1. Ni (Fm-3m), no spin: PBE Drude plasma energy (mean over directions) 6.495 eV, resistivity times mean free path, ρλ (mean over directions) 2.962 10⁻¹⁶ Ω m²; vs experiment: Ni (Fm-3m): plasma energy 4.9 eV, product of resistivity and mean free path 18.3 10⁻¹⁶ Ω m² (film, 295 K, by Fuchs' model, Fuchs-Sondheimer fit of resistivity against thickness)